Task: estimate the rev-vdW-DF2 result for AlSe [C2/m].
Answer: average volume per atom 26 Å3/atom

Q: What does PET-OMAD-S (machine-learned potential) give for Al₅InN₆ [No. 123]?
A: The average volume per atom is 9 Å3/atom.

Task: estimate the LDA result for Al2TeSe [R3m].
Answer: average volume per atom 27 Å3/atom

Task: estimate the PBEsol result for Ge₂Si₃C₅ [No. 156] (ε_biax = +3% in the (0001) plane).
Answer: average volume per atom 12 Å3/atom

Q: What does PBE+D3(BJ) give for antimony trioxide (Sb₂O₃) [No. 43]?
A: The average volume per atom is 20 Å3/atom.
Experiment gives Sb2O3 (Fd-3m) a volume of 17.34 Å³/atom (diffraction).

Task: estimate the MACE-MPA-0 (machine-learned potential) result for ScInS₂Se [No. 10].
Answer: average volume per atom 23 Å3/atom

Task: estimate the PET-MAD-S 1.6 (machine-learned potential) result for Si₅C₃Ge₂ [No. 44] (pressure: 6 GPa).
Answer: average volume per atom 14 Å3/atom

Q: What does MEAM (force field) give for Co7Cu [C2/m] (-1% uniaxial strain along [001])?
A: The average volume per atom is 11 Å3/atom.